Simulation summary

When Zn4S3Se (R3m, #160) is calculated with PBEsol, the atomic volume is 20.0 Å3/atom.
When PtPb2SeS2 (C2/c, #15) is calculated with PBEsol, the atomic volume is 22.8 Å3/atom.
When Sc2S3 (R-3, #148) (at a pressure of 0.5 GPa) is calculated with r2SCAN+D3(BJ), the atomic volume is 21.2 Å3/atom.
When Mg5S4Te (I-4m2, #119) ((001) plane strained biaxially by +1%) is calculated with LDA, the atomic volume is 24.4 Å3/atom.
We ran r2SCAN+D3(BJ)-ATM on ZrMg2O4 (Imma, #74) and found that its atomic volume is 11.7 Å3/atom.
We ran r²SCAN on MoB3 (R-3m, #166) ((0001) plane strained biaxially by +0.8%) and found that its atomic volume is 9.2 Å3/atom.
We ran MS-PBEl on PdGe (P2_13, #198) (remark: doubtful: the cell isn't fully relaxed) and found that its atomic volume is 15.5 Å3/atom. Experiment gives PdGe (Pnma) a volume of 15.75 Å³/atom (diffraction).
We ran PBEsol on Al3GaP3Sb (Cm, #8) (-1% axial strain in the [010] direction) and found that its atomic volume is 22.2 Å3/atom.
When rutile HfO2 (P4_2/mnm, #136) ((001) plane strained biaxially by -1%) is calculated with PET-OMat-S (machine-learned potential), the atomic volume is 12.5 Å3/atom. Experimentally, unstrained HfO2 (P21/c) has a volume of 11.53 Å³/atom (diffraction).
When Ga2AlZn3Y6 (Immm, #71) (+1.2% axial strain in the [001] direction) is calculated with HSE06, the atomic volume is 23.1 Å3/atom.
We ran PBEsol on Cd3Pb2S3Te2 (R3m, #160) and found that its atomic volume is 31.6 Å3/atom.
We ran HSE06 on Zr2HfC2 (C2/m, #12) and found that its atomic volume is 15.3 Å3/atom.
When Ni2Nb (Cmcm, #63) is calculated with r²SCAN, the atomic volume is 13.0 Å3/atom.
We ran PBEsol on Na2CdSnCl6 (R3) and found that its atomic volume is 25.9 Å3/atom.
We ran r²SCAN on Bi2OSe2 (Cmc21) and found that its atomic volume is 25.1 Å3/atom.
When CaAg2Sn (P4/mmm) is calculated with LDA, the atomic volume is 20.5 Å3/atom.
We ran HISS on SrNb2Ir2 (I4/mmm) and found that its atomic volume is 20.9 Å3/atom.
We ran LDA on Mg4S2SeTe (C2/m, #12) and found that its atomic volume is 20.1 Å3/atom.
When AlB2N2P (I-4m2) (+1.5% uniaxial strain along [110]) is calculated with r²SCAN, the atomic volume is 9.4 Å3/atom.
When HgAlSCl (P3m1) is calculated with rVV10, the atomic volume is 26.3 Å3/atom.
When Al4CuNbTi2 (Pmmm, #47) is calculated with PBEsol, the atomic volume is 15.2 Å3/atom.
When Al2Ca3As4 (C2/c, #15) ((010) plane strained biaxially by -1.2%) is calculated with r²SCAN, the atomic volume is 23.7 Å3/atom.
When AgAcOTe (P4/nmm, #129) is calculated with MACE-MPA-0+D3(BJ) (machine-learned potential), the atomic volume is 22.1 Å3/atom.
We ran LDA on TaCuAg2Te4 (P-42m, #111) (at a pressure of 6 GPa) and found that its atomic volume is 24.0 Å3/atom.
When InZn2Sc3 (P4/mmm, #123) is calculated with r2SCAN+SOC, the atomic volume is 19.7 Å3/atom.
When SnSSe (Cc, #9) is calculated with PBEsol, the atomic volume is 29.0 Å3/atom.
When In2TeS4 (I4/m, #87) is calculated with PBEsol, the atomic volume is 25.4 Å3/atom.
When GaAg2ZnBa (I4mm, #107) is calculated with r²SCAN, the atomic volume is 23.3 Å3/atom.
We ran SOGGA on CuAu2Ag6Sn3 (C2/m) and found that its atomic volume is 17.5 Å3/atom.
When In5Ba (P6/mmm, #191) is calculated with PET-OMat-S (machine-learned potential), the atomic volume is 30.9 Å3/atom.
When MnPd2In (Fm-3m) (-0.75% biaxial strain in the (001) plane) is calculated with HSE06, the atomic volume is 16.5 Å3/atom.
When PdBaGe3 (I4mm, #107) (-2% axial strain in the [110] direction) is calculated with HISS, the atomic volume is 21.3 Å3/atom.